Benchmark for C3H9Cl3GaOP (Cc)

Volume: calculated: r2SCAN+rVV10 13.31 Å³/atom | experiment: 13.82 Å³/atom (diffraction)